AlScYLaO6 in P4_2/n | r²SCAN | volume: 12 Å^3/atom
Ta6NaC6F2 in P-4m2 | r²SCAN | volume: 12 Å^3/atom
W3VC4 in P6_3/mmc | r²SCAN | volume: 10 Å^3/atom
MoAl3 in Immm, no spin | r²SCAN | volume: 15 Å^3/atom [experiment: MoAl3 (Cm): volume 15.11 Å³/atom (diffraction)]
Fe2Co3B2 in I41/amd | r²SCAN | volume: 10 Å^3/atom
RaLaFe2O5 in Pmm2 | r²SCAN | volume: 14 Å^3/atom
YSr2Tl3O8 in P2_1/m | r²SCAN | volume: 15 Å^3/atom
In5Zr3Te2 in I4/mmm | r²SCAN | volume: 24 Å^3/atom